DFT results

According to r2SCAN, LiLuF4 (lithium lutetium fluoride) in I4_1/amd has a static εr of 7.2.
At the r2SCAN+rVV10 level, the (010) surface of HfPo2Te3 in Cmcm shows an E_vac − EF of 4.56 eV.
At the r2SCAN level, LiGeTe2 in P-1 shows a net spin moment of 0.00 Bohr magnetons per atom.
Experimentally, Ca3WO6 (P21/c) has a formation enthalpy of -2930 kJ/mol (298 K, thermochemical tables). According to r2SCAN, double perovskite tricalcium tungstate has a ΔEf of -3.06 eV/atom.
According to r2SCAN, Al2Be3Fe in P6_3/mmc has a D_calc of 3.59 g/cc, a formation energy ΔEcp relative to the most competing phases of 92 meV/atom, an atomization energy per atom of 3.98 eV/atom and a density of states at the Fermi level of 0.10 per eV per atom.
According to r2SCAN+rVV10, Sn2ZrSe4 in R-3m has a mean free path above which phonons carry half of the heat at room temperature (Boltzmann transport, r²SCAN) of 23.1 nm and a relative weight of four-phonon processes in the scattering of heat-conducting phonons at room temperature (r2SCAN Boltzmann transport) of 12.4 %.
According to HSEsol, Al2MgTe4 in I-4 has a cell volume per atom of 31.7 A^3/atom.
In the lab, AlN (phase not stated) shows a thermal conductivity of 254 W/(m K) (ceramic, 293 K, sintered with Y2O3 24 h at 1900 C, no grain boundary phase left, 0.04 wt% O, laser flash) and a thermal conductivity of 180 W/(m K) (ceramic, sintered with 8% Y2O3, yttrium aluminate second phase). At the Boltzmann equation in PET-MAD, on a structure that the potential relaxed and DFT didn't level, AlN in F-43m (temperature: 300, grain: 20) shows an off-diagonal share of the lattice thermal conductivity at room temperature in an MLIP-based BTE calculation of 0.64 %, a proportion of heat-carrying phonon scattering due to 4-phonon interactions at room temperature (Peierls-Boltzmann equation, machine-learning force field) of 2.3 %, a Λ50 at room temperature (phonon BTE, MLIP) of 151.8 nm, a 300 K lattice thermal conductivity (LTC) along a from the Peierls–Boltzmann equation using a machine-learned potential of 289.42 W m⁻¹ K⁻¹, a bb component of the lattice thermal conductivity tensor at room temperature (BTE with MLIP force constants) of 289.42 W m⁻¹ K⁻¹ and a MLIP-based BTE lattice thermal conductivity along c at room temperature of 289.42 W m⁻¹ K⁻¹.
At the r2SCAN level, NbBO4 in I4_1/amd (gap: HSE06, wavelength: 400, thickness: 500) shows a calculated Kane energy at the minimum direct band gap of 0.06 eV.
According to r2SCAN, on the structure from HSE06, TaNS in R-3m has an electronic contribution to the dielectric constant (r2SCAN) of 8.76.
According to r2SCAN, Y3RhO in Cmcm has a ΔEf of -1.62 eV/atom.
At the r2SCAN+U, with HSE06's ε∞ level, Ti8Fe4GdCa2NaO24 in Pmm2 shows a frequency of the highest optical mode at the Γ point (LO–TO splitting included) of 803 cm⁻¹ and a maximum principal refractive index n_max of 2.44.
At the a photodiode's simulation (drift-diffusion, with HSE06's gap and AMSET on r2SCAN's bands) level, Pt2PdP6 in Pbca shows a photodiode f_3dB of 58.58 GHz, a bandwidth × quantum efficiency of 58.58 GHz, a saturation photocurrent density of 8328.4 A/cm² and a photodiode quantum efficiency (QE) at 630 nm of 100 %.
At the HSE06 level, SrLaO4 in Cm shows an ω_max(Γ) in HSE06 without LO-TO splitting of 1276 cm⁻¹, a HSE06 Raman efficiency of the most intense line above 50 cm⁻¹ of 256.3 10⁻⁹ per cm and steradian, a HSE06-calculated total Raman efficiency S_tot for shifts above 50 cm⁻¹ without LO lines of 919.3 10⁻⁹ per cm and steradian, a fraction of the total integrated Raman intensity in the strongest peak (HSE06) of 28 % and a position of the strongest Raman peak (HSE06) of 1276 cm⁻¹.
At the r2SCAN+rVV10 level, MgRb2I4 in Pnma (no spin) shows a ΔEf of -1.49 eV/atom.
According to r2SCAN, LiCa2Ga2N2F in I4/mmm has a ΔEf of -1.34 eV/atom.
At the Boltzmann equation in PET-MAD, on a structure that the potential relaxed and DFT didn't level, GeTe2 (germanium ditelluride) in I4_1/acd (temperature: 300) shows an off-diagonal share of the lattice thermal conductivity at room temperature in an MLIP-based BTE calculation of 35.24 %, a proportion of heat-carrying phonon scattering due to 4-phonon interactions at room temperature (Peierls-Boltzmann equation, machine-learning force field) of 12.4 %, a Λ50 at room temperature (phonon BTE, MLIP) of 7.3 nm, a 300 K lattice thermal conductivity (LTC) along a from the Peierls–Boltzmann equation using a machine-learned potential of 0.28 W m⁻¹ K⁻¹, a bb component of the lattice thermal conductivity tensor at room temperature (BTE with MLIP force constants) of 0.28 W m⁻¹ K⁻¹ and a MLIP-based BTE lattice thermal conductivity along c at room temperature of 0.37 W m⁻¹ K⁻¹.
According to Meep, on r2SCAN, OsRu3Mg4B16 in Pm has a polarization extinction ratio (PER) of the wire grid at 248 nm of 37.4 dB and a wire grid polarizer transmission (248 nm) of 43 %.
According to r2SCAN, PrFeO4 in Cmc21 (remark: 4f moments left out) has a net spin moment of 0.00 Bohr magnetons per atom.
Experiment gives MgAl2O4 (Fd-3m) a cohesive energy of 6.101 eV per atom. Experiment gives MgAl2O4 (spinel, Fd-3m) a density of 3.55 g/cm³. According to r2SCAN, MgAl2O4 in Imma has a D_calc of 3.64 g/cc, a formation energy ΔEcp relative to the most competing phases of 39 meV/atom and an atomization energy per atom of 6.11 eV/atom.
At the r2SCAN level, Pt2B in Pnnm shows a cell volume per atom of 13.1 A^3/atom.
According to HSE06, CaTiB2O6 in R-3 has a cell volume per atom of 10.5 A^3/atom.
According to r2SCAN, GaWSi in P4/nmm has a calculated band gap of 0.00 eV.
At the r2SCAN+rVV10 level, HfPt2S6 in C2/m shows a net spin moment of 0.00 Bohr magnetons per atom.